First-principles data

According to HSE06+D3, SrAgCuSiSe4 (space group I-4) has a calculated bandgap of 1.39 eV.
At the HSE level, NaBa2SrCaB3N6 (space group #12) shows a calculated bandgap of 3.41 eV.
According to r2SCAN+rVV10, the (101) surface plane of PbCdBr4 (space group #19) has a γ_surf of 0.24 J/m^2.
At the r²SCAN level, SrZnO2 (space group P-4m2) shows a formation energy from the elements of -2.17 eV/atom.
When Zn2SnO4 (inverse cubic spinel, Fd-3m) is measured, the bulk modulus is 150 GPa (300 K, high-pressure synchrotron powder XRD). At the r2SCAN+rVV10 level, inverse spinel Zn2SnO4 (space group #91) shows a bulk modulus K of 169 GPa.
At the r2SCAN+rVV10 level, the (10-11) surface plane of Ag3InSb2S6 (space group #146) shows a γ_surf of 0.42 J/m^2.
At the r2SCAN+rVV10 level, Sr2YS3 (space group #164) shows a formation energy from the elements of -2.40 eV/atom.
According to r2SCAN+rVV10, PdAuSi (space group P-62m) has a crystallographic density Dx of 12.07 g/cc, an energy relative to competing phases of 96 meV/atom, a cohesive energy of 4.61 eV/atom and a density of states at the Fermi level of 0.34 per eV per atom.
According to r2SCAN+U, GdTi(BO3)2 (space group #2) (remark: the magnetic order is undecided) has a total magnetic moment per atom of 0.00 Bohr magnetons per atom.
According to r2SCAN+rVV10, GaSiTe (space group #166) has a formation energy from the elements of -0.25 eV/atom.
According to r²SCAN, TiTaCN (space group P4/mmm) has a formation energy from the elements of -1.26 eV/atom.
According to r²SCAN, Pb2SnO4 (space group #135) has a formation energy from the elements of -1.54 eV/atom.
According to r²SCAN, the (201) surface of Ca2Pt (space group Pnma) has a work function φ of 2.82 eV.
At the r²SCAN level, NaHfO(AsO4) (space group #33) shows a total magnetic moment per atom of 0.00 Bohr magnetons per atom.
At the r²SCAN level, YPd2Sn (space group Fm-3m) shows a formation energy from the elements of -0.89 eV/atom.
According to DD-RSH-CAM with spin-orbit coupling, ScInSe3 (space group R3m) has a calculated Eg^dir − Eg (DD-RSH-CAM) of 0.90 eV.